According to GW (G0W0 from LDA), NbFeSb (F-43m) has a computed electronic band gap of 0.31 eV. When NbFeSb (F-43m) is measured, the band gap is 0.41 eV (room-temperature FTIR reflectance).

At the HSE06@PBE level, trigonal Sn$_2$S$_3$Se (P3m1, No. 156) (+1.5% biaxial strain in the (0001) plane, other dimensions held) shows a computed electronic band gap of 1.31 eV.

At the HSE06 hybrid DFT level, orthorhombic GeSiO$_4$ (C222$_1$, No. 20) shows a computed electronic band gap of 5.96 eV.

At the DFT-LDA level, SiGe (Imm2) (-0.5% biaxial strain in the (001) plane) shows a computed electronic band gap of 0.00 eV. In the lab, Si0.5Ge0.5 (alloy, amorphous) shows an optical gap of 1.45 eV (film, hydrogenated a-Si,Ge:H, about 50 at.% Ge, glow discharge, Tauc plot).

According to HSE06@PBE, trigonal MgZn$_5$S$_3$Se$_3$ (P3m1, No. 156) has a computed electronic band gap of 2.44 eV.

According to DFT (PBEsol), hexagonal BaPtAl (P$\bar{6}$m2, No. 187) (on the lattice of BaPtSb) has a computed electronic band gap of 0.00 eV.

According to HSE06@PBE, Ge3Si3N8 (R-3m) (-2.4% uniaxial strain along [0001]) has a computed electronic band gap of 3.87 eV.

At the HSE06 hybrid DFT level, monoclinic Cd$_2$InVO$_6$ (C2/m, No. 12) shows a computed electronic band gap of 2.53 eV.

At the GW (G0W0 from PBE) level, trigonal Mo$_2$SSe$_3$ (P3m1, No. 156) shows a computed electronic band gap of 1.06 eV.

According to PBE0@PBE, monoclinic ZrPtS$_4$ (P2/m, No. 10) (-4.5% uniaxial strain along [010], other dimensions held) has a computed electronic band gap of 1.73 eV.

At the HSE06 hybrid DFT level, tetragonal CdZnS$_2$ (P$\bar{4}$m2, No. 115) (on the lattice of CdZnSe2) shows a computed electronic band gap of 2.32 eV.

According to DFT (PBE), rhombohedral BaTiO$_3$ has a computed electronic band gap of 2.53 eV. In experiments on BaTiO3 (P4mm), the band gap is 3.05 eV (ceramic, 298 K).